Simulation summary

MACE-MPA-0 (machine-learned potential) gives Sr$_{2}$BaO$_{3}$ (Immm) a formation energy per atom of -2.75 eV per atom. DFT-HSE06 gives TiSiC2 (P-4m2) (at 15 GPa) a computed minimum direct band gap of 1.514 eV. PET-MAD-S 1.6 (machine-learned potential) predicts that Ti (P6/mmm) (+0.75% uniaxial strain along [0001]) has an atomic volume of 17.2 Å^3/atom. In experiments on unstrained Ti (P63/mmc), the volume is 17.66 Å³/atom (diffraction). DFT-r2SCAN predicts that LaNiO3 (Imma) (+2.25% shear strain between [010] and [001]) has an average nearest-neighbor distance ⟨d$_{NN}$⟩ of 2.025 Å, a shortest Ni–X distance (X in the first shell) of 1.912 Å and a distance from Ni to its farthest first-shell neighbor of 1.928 Å. DFT-HSE06 predicts that SnCuLaS$_{3}$ (P2$_{1}$/m) (+1% isotropic strain within the (001) plane) has a computed minimum direct band gap of 2.279 eV. MACE-MPA-0 (machine-learned potential) gives Sn$_{5}$PbTe$_{6}$ (C2/m) an atomic volume of 33.2 Å^3/atom. PBEsol+D3(BJ)+U gives ZnCdMg$_{2}$Se$_{4}$ (I$\bar{4}$2m) (constrained to the Mg$_{2}$CdZnS$_{4}$ lattice) a computed minimum direct band gap of 2.301 eV. rSCAN predicts that Al$_{6}$CuRh (Cmmm) has a computed band gap of 0.00 eV.